TbCoC (P42/mmc): calculated and measured properties

### Lattice constant c
| source | value | notes |
|---|---|---|
| PBEsol | 6.768 Å | calculated |
| experiment | 6.931 Å | X-ray diffraction |

### Lattice constant a
| source | value | notes |
|---|---|---|
| PBEsol | 3.569 Å | calculated |
| experiment | 3.652 Å | X-ray diffraction |